Simulation summary

With SevenNet-l3i5 (machine-learned potential), we obtain for Ga5PAs4 (space group R3m) (-0.5% (0001) biaxial strain) a volume of 23.0 Å³/atom. Calculations on Mg2TiGeO6 (space group R3) (-1.6% uniaxial strain along [0001]) with rigid-ion Morse (force field) yield a volume of 10.1 Å³/atom. With DFT-PBE, we obtain for Ta2Ir3Pt3B2 (space group P4mm) a volume of 15.0 Å³/atom. Calculations on TiCuAl4 (space group Amm2) with DFT-PBE yield a volume of 15.2 Å³/atom. With MACE-MPA-0+D3(BJ) (machine-learned potential), we obtain for ZrTiS4 (space group P-3m1) (+1.2% (0001) biaxial strain) a volume of 21.0 Å³/atom. Calculations on BaPbZr2O6 (space group Amm2) with DFT-PBE yield a volume of 15.1 Å³/atom. Calculations on H2SeO3 (space group P1) (at a pressure of 4 GPa) with rev-vdW-DF2 yield a volume of 9.4 Å³/atom. Calculations on SiO2 (silica) (space group C2) (+2% (001) biaxial strain) with Tersoff (force field) yield a volume of 19.0 Å³/atom. Experiment gives unstrained SiO2 (P3121) a volume of 12.58 Å³/atom (diffraction). Calculations on Si3P4 (space group I-43d) with PET-OMat-S (machine-learned potential) yield a volume of 18.8 Å³/atom. Calculations on Ba2SrTi3O9 (space group Cmmm) (-1% (001) biaxial strain) with MACE-MPA-0 (machine-learned potential) yield a volume of 12.7 Å³/atom. Calculations on TaNbC2 (space group P-6) (under uniaxial strain of +0.75% in the [0001] direction) with PET-OMat-S (machine-learned potential) yield a volume of 12.4 Å³/atom. Calculations on Sn3SeTe2 (space group P-3m1) (at 4 GPa) with DFT-r2SCAN yield a volume of 28.3 Å³/atom. With EAM (force field), we obtain for Co2PtAl (space group Pmmm) (+1.6% (100) biaxial strain) a volume of 13.4 Å³/atom. Calculations on pyrite-type tin dioxide (space group Pa-3) (-2% (111) biaxial strain) with CHGNet 0.3.0 (machine-learned potential) yield a volume of 11.3 Å³/atom. Experimentally, unstrained SnO2 (P42/mnm) has a volume of 11.92 Å³/atom (diffraction). With PET-OMAD-S (machine-learned potential), we obtain for TiWGe (space group P-62m) a volume of 15.4 Å³/atom. With DFT-PBE, we obtain for Ba2LiOsO6 (space group Fm-3m) a volume of 13.8 Å³/atom. When Ba2LiOsO6 (Fm-3m) is measured, the volume is 13.31 Å³/atom (diffraction). Calculations on CaNi4B (space group P6/mmm) with DFT-PBE yield a volume of 12.5 Å³/atom. When CaNi4B (P6/mmm) is measured, the volume is 12.68 Å³/atom (diffraction). With GFN1-xTB (tight binding), we obtain for Si3Ge2Sn (space group P3m1) (+1% (0001) biaxial strain) a volume of 24.6 Å³/atom. Calculations on ScN (scandium nitride) (space group P63/mmc) with DFT (LDA) yield a volume of 12.8 Å³/atom. Experiment gives ScN (Fm-3m) a volume of 10.94 Å³/atom (diffraction). Calculations on YSeH (space group P-6m2) (+1.5% biaxial strain in the (0001) plane) with DFT-PBE yield a volume of 17.1 Å³/atom. With PET-OMAD-S (machine-learned potential), we obtain for InGa2AlP4 (space group Cm) a volume of 21.4 Å³/atom. With optB88-vdW, we obtain for CaZnSn2 (space group P4/mmm) a volume of 24.6 Å³/atom. Calculations on NbMn2 (space group P63/mmc) with DFT-PBEsol yield a volume of 12.7 Å³/atom. With DFT-PBE, we obtain for Cu2FeSnSe4 (CFTSe) (space group Fmm2) a volume of 23.6 Å³/atom.